{"formula": "TaWMo2Se8", "sg": "Pmm2", "xc": "PBE+D3(BJ)", "unit-cell parameter a [Å]": 3.318, "b [Å]": 12.62, "lattice constant c [Å]": 5.754, "crystal density [g/cm^3]": 8.189, "mean NN distance [Å]": 2.541, "d_min(W–first shell) [Å]": 2.536}
{"formula": "MgZnO2", "sg": "R3m", "xc": "r²SCAN", "unit-cell parameter a [Å]": 3.228, "lattice constant c [Å]": 15.71, "crystal density [g/cm^3]": 4.277, "mean NN distance [Å]": 1.967}
{"formula": "PtPd2NiSi4", "sg": "Pm", "case": "[010] axis strained uniaxially by +2.25%", "xc": "PBE", "unit-cell parameter a [Å]": 5.489, "b [Å]": 3.582, "lattice constant c [Å]": 5.915, "crystal density [g/cm^3]": 8.267, "mean NN distance [Å]": 2.395, "d_min(Si–first shell) [Å]": 2.367}
{"formula": "BZO", "sg": "I4/mcm", "case": "[001] axis strained uniaxially by -1.5%", "xc": "PBEsol", "unit-cell parameter a [Å]": 5.934, "lattice constant c [Å]": 8.256, "crystal density [g/cm^3]": 6.320, "mean NN distance [Å]": 2.242, "mean transverse normal strain [%]": 0.389, "experimental value": "unstrained BaZrO3 (cubic, Pm-3m): density = 6.26 g/cm³ (theoretical density)"}
{"formula": "Pb2TiSnO6", "sg": "Pmm2", "case": "ε_biax = +1% in the (100) plane", "xc": "PBEsol", "unit-cell parameter a [Å]": 3.969, "b [Å]": 8.015, "lattice constant c [Å]": 4.187, "crystal density [g/cm^3]": 8.440, "mean NN distance [Å]": 2.051, "d_min(Ti–first shell) [Å]": 1.768}
{"formula": "ordered Zn0.5Cd0.5Se0.5Te0.5", "sg": "P3m1", "xc": "PBEsol", "unit-cell parameter a [Å]": 4.283, "lattice constant c [Å]": 21.23, "crystal density [g/cm^3]": 5.677, "mean NN distance [Å]": 2.572, "d_min(Cd–first shell) [Å]": 2.617, "longest Cd bond length in the first coordination shell [Å]": 2.804}
{"formula": "HfTaNbN3", "sg": "P2_1/m", "case": "[100] axis strained uniaxially by -2.4%", "xc": "PBEsol", "unit-cell parameter a [Å]": 5.377, "b [Å]": 3.108, "lattice constant c [Å]": 7.691, "crystal density [g/cm^3]": 12.77, "mean NN distance [Å]": 2.170, "d_min(Ta–first shell) [Å]": 2.128}
{"formula": "NiAs-type platinum monobismuthide", "xc": "PBEsol", "unit-cell parameter a [Å]": 4.365, "lattice constant c [Å]": 5.482, "crystal density [g/cm^3]": 14.84, "mean NN distance [Å]": 2.805, "minimum Pt–neighbor distance d_min [Å]": 2.741, "experimental value": "a = 4.315, c = 5.49 Å (NiAs type)"}
{"formula": "Ti3CuAl2", "sg": "P2/m", "xc": "PBEsol", "unit-cell parameter a [Å]": 4.830, "b [Å]": 5.470, "lattice constant c [Å]": 6.841, "crystal density [g/cm^3]": 4.798, "mean NN distance [Å]": 2.718, "∠(a, c) of the conventional cell [°]": 90.46}
{"formula": "Sr2NiSn2O7", "sg": "P-42_1m", "xc": "PBE+U", "unit-cell parameter a [Å]": 8.367, "lattice constant c [Å]": 5.759}
{"formula": "Ag3MnAs2O8", "sg": "C2/c", "xc": "PBE+U", "unit-cell parameter a [Å]": 9.664, "b [Å]": 5.122, "lattice constant c [Å]": 15.50, "∠(a, c) of the conventional cell [°]": 97.30}
{"formula": "MnNi4B2Si", "sg": "I4/mcm", "xc": "PBE", "unit-cell parameter a [Å]": 5.597, "lattice constant c [Å]": 9.970}
{"formula": "ZrSnSe4", "sg": "C2/m", "xc": "r²SCAN+D3(BJ)", "unit-cell parameter a [Å]": 13.89, "b [Å]": 3.795, "lattice constant c [Å]": 6.689, "crystal density [g/cm^3]": 5.575, "mean NN distance [Å]": 2.691, "∠(a, c) of the conventional cell [°]": 117.3}
{"formula": "WAsI", "sg": "P-6m2", "case": "P = 1 GPa", "xc": "PBE+D3(BJ)", "unit-cell parameter a [Å]": 3.340, "lattice constant c [Å]": 12.67, "crystal density [g/cm^3]": 10.46, "mean NN distance [Å]": 2.669, "d_min(W–first shell) [Å]": 2.548, "longest W bond length in the first coordination shell [Å]": 2.791}
{"formula": "ordered Mg0.125Cd0.25Zn0.625Se", "sg": "P3m1", "xc": "PBE", "unit-cell parameter a [Å]": 4.143, "lattice constant c [Å]": 27.34, "crystal density [g/cm^3]": 4.934, "mean NN distance [Å]": 2.516}
{"formula": "Zr3O", "sg": "R32", "xc": "PBE", "unit-cell parameter a [Å]": 5.656, "lattice constant c [Å]": 31.29, "crystal density [g/cm^3]": 6.660, "mean NN distance [Å]": 2.274, "d_min(O–first shell) [Å]": 2.273, "longest O bond length in the first coordination shell [Å]": 2.280}
{"formula": "TiAl3N4", "sg": "P-43m", "case": "P = 4 GPa", "xc": "PBEsol", "unit-cell parameter a [Å]": 4.407, "crystal density [g/cm^3]": 3.587, "mean NN distance [Å]": 1.902, "average nearest-neighbor distance at the 4-coordinate Ti site [Å]": 1.947}
{"formula": "NaSi2N3", "sg": "Cmc2_1", "case": "[010] axis strained uniaxially by -1.6%", "xc": "PBEsol", "unit-cell parameter a [Å]": 9.535, "b [Å]": 5.415, "lattice constant c [Å]": 4.898, "crystal density [g/cm^3]": 3.183, "mean NN distance [Å]": 1.824, "d_min(Si–first shell) [Å]": 1.683, "experimental value": "NaSi2N3 (Cmc21): a = 9.468, b = 5.502, c = 4.878 Å (293 K, diffraction, on the paper's own axes)"}
{"formula": "NbV", "sg": "Cmmm", "case": "ε_biax = -2.4% in the (010) plane", "xc": "PBE", "unit-cell parameter a [Å]": 3.132, "b [Å]": 4.767, "lattice constant c [Å]": 4.170, "crystal density [g/cm^3]": 7.673, "mean NN distance [Å]": 2.608, "d_min(Nb–first shell) [Å]": 2.608}
{"formula": "ordered CdS0.5Se0.5", "sg": "P3m1", "xc": "PBEsol", "unit-cell parameter a [Å]": 4.215, "lattice constant c [Å]": 20.66, "crystal density [g/cm^3]": 5.263, "mean NN distance [Å]": 2.567, "d_min(Cd–first shell) [Å]": 2.525, "longest Cd bond length in the first coordination shell [Å]": 2.639}
{"formula": "BaCr2V2O8", "sg": "P1", "xc": "PBE+U", "unit-cell parameter a [Å]": 5.114, "b [Å]": 5.123, "lattice constant c [Å]": 8.355}
{"formula": "ZrTaAlC", "sg": "P-3m1", "xc": "PBE", "unit-cell parameter a [Å]": 3.203, "lattice constant c [Å]": 14.26, "crystal density [g/cm^3]": 8.161, "mean NN distance [Å]": 2.399}
{"formula": "antifluorite disodium oxide", "case": "[111] axis strained uniaxially by +2.4%", "xc": "PBE", "unit-cell parameter a [Å]": 5.615, "crystal density [g/cm^3]": 2.327, "mean NN distance [Å]": 2.416, "d_min(Na–first shell) [Å]": 2.416, "longest Na bond length in the first coordination shell [Å]": 2.478, "mean transverse normal strain [%]": -0.639, "experimental value": "unstrained Na2O (Fm-3m): density = 2.395 g/cm³; unstrained Na2O (fluorite, Fm-3m): a = 5.55 Å (X-ray diffraction)"}
{"formula": "Nb2W2Mo", "sg": "Cm", "case": "-1.5% biaxial strain in the (001) plane", "xc": "r²SCAN", "unit-cell parameter a [Å]": 12.99, "b [Å]": 4.486, "lattice constant c [Å]": 2.838, "crystal density [g/cm^3]": 13.16, "mean NN distance [Å]": 2.722, "d_min(W–first shell) [Å]": 2.725}
{"formula": "HfCoNiSi2", "sg": "I-4m2", "xc": "PBEsol", "unit-cell parameter a [Å]": 3.688, "lattice constant c [Å]": 9.630, "crystal density [g/cm^3]": 8.935, "mean NN distance [Å]": 2.356}
{"formula": "ordered Ta0.375Nb0.625N", "sg": "Pm", "case": "P = 8 GPa", "xc": "PBEsol", "unit-cell parameter a [Å]": 5.075, "b [Å]": 5.489, "lattice constant c [Å]": 5.868, "crystal density [g/cm^3]": 11.37, "mean NN distance [Å]": 2.170, "d_min(N–first shell) [Å]": 2.164}
{"formula": "M'-type lutetium tantalate", "case": "ε_biax = +2% in the (001) plane", "xc": "PBEsol", "unit-cell parameter a [Å]": 5.158, "b [Å]": 5.494, "lattice constant c [Å]": 5.165, "crystal density [g/cm^3]": 9.583, "mean NN distance [Å]": 1.976, "d_min(Lu–first shell) [Å]": 2.220, "experimental value": "LuTaO4 (M'-type fergusonite, P2/a, P2/c): a = 5.237, b = 5.424, c = 5.058 Å (ceramic, P2/a setting, powder XRD, on the paper's own axes); unstrained LuTaO4 (phase not stated): density = 9.75 g/cm³"}
{"formula": "La2YLuO6", "sg": "P3m1", "xc": "PBE", "unit-cell parameter a [Å]": 3.794, "lattice constant c [Å]": 11.94, "crystal density [g/cm^3]": 7.115, "mean NN distance [Å]": 2.337}
{"formula": "Gd3Pd6Ni2Ga", "sg": "P63/mmc", "xc": "PBE+U", "unit-cell parameter a [Å]": 5.456, "lattice constant c [Å]": 16.63}
{"formula": "CsRbPtCl3Br3", "sg": "R3m", "xc": "PBE", "unit-cell parameter a [Å]": 7.541, "lattice constant c [Å]": 18.61, "crystal density [g/cm^3]": 4.128, "mean NN distance [Å]": 2.722}
{"formula": "Nd2Cr12AsP6", "sg": "Pm", "xc": "PBE", "unit-cell parameter a [Å]": 9.555, "b [Å]": 3.722, "lattice constant c [Å]": 9.576, "∠(a, c) of the conventional cell [°]": 119.7}
{"formula": "ordered Ga0.6Al0.4As0.4Sb0.6", "sg": "Cm", "xc": "PBEsol", "unit-cell parameter a [Å]": 21.83, "b [Å]": 4.209, "lattice constant c [Å]": 5.946, "crystal density [g/cm^3]": 4.915, "mean NN distance [Å]": 2.522, "∠(a, c) of the conventional cell [°]": 105.8}